First-principles data

According to DFT-HSE06, AgAuSnO2 (space group C2/c) (on the lattice of AgAuPbO2) has a calculated E_gap of 1.82 eV.

According to r2SCAN+D3(BJ), Mo2W2S7Te (space group P3m1) (-0.8% uniaxial strain along [11-20]) has a calculated E_gap of 0.47 eV.

According to DFT (LDA), tetragonal CaCrRh2 (space group P4/mmm) has a calculated E_gap of 0.00 eV.

At the DFT-r2SCAN level, tetragonal FrRb2TaTe4 (space group I-42m) (I-42m ordered phase) shows a calculated E_gap of 1.65 eV.

At the mBJ level, wurtz-stannite Cu2MgS4Si ((001)-plane biaxial strain: +1%) shows a calculated E_gap of 2.39 eV. In the lab, unstrained Cu2MgS4Si (orthorhombic, Pmn21) shows a band gap of 3.2 eV.

At the DFT (LDA) level, Pb2Mg2SSe3 (space group P4mm) (+3% biaxial strain in the (110) plane) shows a calculated E_gap of 0.76 eV.

According to PBEsol+DMFT, RhTeCl (space group C2/m) has a calculated E_gap of 0.92 eV. In experiments on it, the band gap is 0.7 eV (295 K, transmission EELS excitation onset).

According to DFT-HSE06, tetragonal Cl4LiLu (space group I4_1/a) has a calculated E_gap of 6.24 eV.

According to DFT-PBEsol, Sn2MnReO6 (space group Fm-3m) (remark: doubtful) has a calculated E_gap of 0.00 eV.

According to DFT (LDA), orthorhombic FeGeMn (space group Pmmn) (pressurized to 6 GPa) has a calculated E_gap of 0.00 eV.

At the LAK level, TaNi3 (space group Pmmn) (-1.5% biaxial strain in the (001) plane) shows a calculated E_gap of 0.00 eV.

According to WC, monoclinic GePt5 (space group C2/m) has a calculated E_gap of 0.00 eV.

At the DFT-HSE06 level, rhombohedral Pb4Sn3Te7 (space group R3m) shows a calculated E_gap of 0.74 eV.

According to DFT-r2SCAN, tetragonal CaSr5 (space group P4/mmm) has a calculated E_gap of 0.00 eV.

According to r2SCAN0, orthorhombic Ag2I4Mg (space group Cmmm) has a calculated E_gap of 2.64 eV.

According to DFT-HSE06, tetragonal BaFPRu (space group P4/nmm) (uniaxial strain ∥ [100]: +2%) has a calculated E_gap of 0.00 eV.

At the SCAN level, trigonal Ba2O9PbSrZr2 (space group P-3m1) shows a calculated E_gap of 3.52 eV.

At the DFT-HSE06 level, tetragonal Co4Pt5Zn (space group P4/mmm) shows a calculated E_gap of 0.00 eV.

At the DFT-HSE06 level, HgMg4S5 (space group I-4) shows a calculated E_gap of 3.45 eV.

At the DFT-HSE06 level, Cd3PbS2Te2 (space group R3m) (on the lattice of Cd3HgS2Te2) shows a calculated E_gap of 1.28 eV.

At the N12 level, hexagonal BiPbRb (space group P6_3mc) ((11-20)-plane biaxial strain: +3%) (remark: doubtful: the gap is so narrow that the bands may be crossed or inverted) shows a calculated E_gap of 0.09 eV.

At the DFT-HSE06 level, PdS2Br6 (space group P-1) (at 2 GPa) shows a calculated E_gap of 1.78 eV.

According to CAM-B3LYP, trigonal CsI3K2 (space group P-3m1) has a calculated E_gap of 7.48 eV.

According to DFT-PBEsol, rhombohedral Hg2MgTe5Zn2 (space group R3m) (ordered, space group R3m, 21% unlike pairs) (remark: doubtful: the gap is so narrow that the bands may be crossed or inverted) has a calculated E_gap of 0.05 eV.